{"compound": "ScInCu2O4", "space_group": "#10", "method": "HSE06", "calculated bandgap energy [eV]": 2.72}
{"compound": "SnLa3O", "space_group": "#44", "method": "LDA", "remark": "doubtful: it includes the strain energy of another functional's geometry", "heat of formation [eV/atom]": -1.54}
{"compound": "Sn2ZrTiSb2", "space_group": "#99", "method": "PBEsol", "remark": "without LO-TO splitting", "top zone-centre optical mode [1/cm]": 235}
{"compound": "Al3Ga2P3As2", "space_group": "#160", "system": "ε_biax = -1% in the (0001) plane", "method": "r2SCAN", "remark": "without LO-TO splitting", "top zone-centre optical mode [1/cm]": 459}
{"compound": "SnAg4Pd", "space_group": "#12", "method": "MACE-MPA-0 (machine-learned potential)", "Hill shear modulus [GPa]": 22.05, "Young's modulus E in the Hill approximation [GPa]": 60.66, "ν_VRH": 0.375, "longitudinal wave speed cL in a polycrystal [km s⁻¹]": 3.333, "transverse wave speed cT in a polycrystalline solid [km s⁻¹]": 1.489, "Debye temperature ΘD from the average sound velocity [K]": 189.9}
{"compound": "IrNaRb2Cl6", "space_group": "#225", "method": "HSE06", "calculated bandgap energy [eV]": 3.13}
{"compound": "HgCd3S3Te", "space_group": "#8", "method": "r2SCAN", "mean atomic volume [Å³/atom]": 27.7}
{"compound": "TaScMg2O6", "space_group": "#146", "system": "ε_biax = +1.5% in the (0001) plane, all other strains zero", "method": "LMBJ", "calculated Eg (direct) [eV]": 5.806}
{"compound": "omega-Nb", "space_group": "P6/mmm", "system": "+3% uniaxial strain along [1-100]", "method": "HSEsol", "mean atomic volume [Å³/atom]": 18.0, "lab value": "unstrained Nb (Im-3m): volume 18.56 Å³/atom (diffraction)"}
{"compound": "Cu2Si", "space_group": "#63", "method": "r2SCAN+rVV10", "heat of formation [eV/atom]": 0.01}
{"compound": "BeCu2Br4", "space_group": "I-42m", "method": "r2SCAN", "mean clamped-ion dielectric constant": 3.968, "n_avg (long-wavelength limit, mean over directions)": 1.992, "refractive index difference ne − no": -0.010}
{"compound": "half-Heusler RhScTe", "system": "ε_biax = +2.25% in the (001) plane", "method": "r2SCAN", "minimum optical phonon frequency ω_min at the Γ point (imaginary modes negative) [1/cm]": 155.4}
{"compound": "Mo8Ta", "space_group": "#139", "system": "[001]–[100] shear strain: +2.25%", "method": "r2SCAN", "DOS near EF (about ±0.2 eV) [states/eV per atom]": 0.482, "ΔE vs. the undeformed cell [meV atom⁻¹]": 2.368, "shear stress τ [GPa]": 2.239}
{"compound": "Al4PtGe", "space_group": "#123", "method": "r2SCAN", "ρλ figure of merit for c-axis transport [10⁻¹⁶ Ω m²]": 26.93}
{"compound": "C15 Co2Nb", "method": "HSE12", "mean atomic volume [Å³/atom]": 12.3, "lab value": "volume 12.95 Å³/atom (diffraction)"}
{"compound": "AlGa4N2As3", "space_group": "#160", "system": "using the Ga4AlN2P3 cell parameters", "method": "PBEsol", "minimum optical phonon frequency ω_min at the Γ point (imaginary modes negative) [1/cm]": 35.09}
{"compound": "Cu2ZrSi2", "space_group": "#139", "method": "PBEsol", "mean atomic volume [Å³/atom]": 14.0}
{"compound": "Be2LiNaSb2", "space_group": "#164", "system": "uniaxial strain ε = +2.4% along [11-20]", "method": "AM05", "ΔE vs. the undeformed cell [meV atom⁻¹]": 3.193, "uniaxial stress (tension positive) [GPa]": 2.248}
{"compound": "La3Hg2", "space_group": "I4/mmm", "method": "PBEsol", "heat of formation [eV/atom]": -0.44}
{"compound": "Al3NiRu2", "space_group": "#164", "system": "ε_biax = +3% in the (0001) plane", "method": "vdW-DF3-opt2", "mean atomic volume [Å³/atom]": 13.5}
{"compound": "Lu2N", "space_group": "R-3m", "method": "HSE06", "remark": "without LO-TO splitting", "top zone-centre optical mode [1/cm]": 410}
{"compound": "NiPdGeSi", "space_group": "#26", "method": "r2SCAN", "electron-phonon coupling constant λ": 0.298, "electronic mean free path ℓ at 300 K [nm]": 10.42}
{"compound": "SrZnSb", "space_group": "P63/mmc", "method": "PBEsol", "DOS near EF (about ±0.2 eV) [states/eV per atom]": 0.533, "Hill shear modulus [GPa]": 27.89, "Young's modulus E in the Hill approximation [GPa]": 69.16, "C11 [GPa]": 92.73, "C12 [GPa]": 37.48, "C13 [GPa]": 23.58}
{"compound": "vacancy-ordered double perovskite PdRb2Cl6", "method": "PBEsol", "minimum optical phonon frequency ω_min at the Γ point (imaginary modes negative) [1/cm]": 48.01}
{"compound": "paratellurite (TeO2)", "system": "uniaxial strain ε = +1.2% along [100]", "method": "r2SCAN", "minimum optical phonon frequency ω_min at the Γ point (imaginary modes negative) [1/cm]": 57.68, "mean clamped-ion dielectric constant": 5.005, "n_avg (long-wavelength limit, mean over directions)": 2.237, "lab value": "unstrained TeO2 (P41212): refractive index 2.26 (at 633 nm); unstrained TeO2 (alpha, tetragonal paratellurite, P41212): electronic permittivity 5.38 (single crystal, along c, 300 K, FT-IR reflectance)"}
{"compound": "WC-type MoN", "system": "[11-20]–[0001] shear strain: +3.6%", "method": "PBEsol", "DOS near EF (about ±0.2 eV) [states/eV per atom]": 0.543, "mean Fermi velocity ⟨vF⟩ [10⁵ m/s]": 6.130, "ΔE vs. the undeformed cell [meV atom⁻¹]": 4.802, "shear stress τ [GPa]": 4.600}
{"compound": "SnLu2CaO6", "space_group": "#146", "method": "r2SCAN", "minimum optical phonon frequency ω_min at the Γ point (imaginary modes negative) [1/cm]": 121.2, "mean clamped-ion dielectric constant": 3.806, "n_avg (long-wavelength limit, mean over directions)": 1.951, "refractive index difference ne − no": -0.053}
{"compound": "CdBeSi2As4", "space_group": "#82", "system": "uniaxial strain ε = -2.25% along [001]", "method": "WC", "ΔE vs. the undeformed cell [meV atom⁻¹]": 2.525, "uniaxial stress (tension positive) [GPa]": -1.637}
{"compound": "In2NaRbSi2", "space_group": "#99", "method": "HSEsol", "mean atomic volume [Å³/atom]": 27.6}
{"compound": "Al3PtPd2", "space_group": "#123", "method": "optB88-vdW", "mean atomic volume [Å³/atom]": 14.6}
{"compound": "K2NaLiZn2Te4", "space_group": "C222", "method": "HSE06", "calculated bandgap energy [eV]": 2.12}
{"compound": "ScCsS2", "space_group": "#166", "method": "r2SCAN", "cell length a [Å]": 3.879, "c-axis lattice parameter [Å]": 23.89, "calculated density [g/cc]": 3.873, "mean NN distance [Å]": 2.831}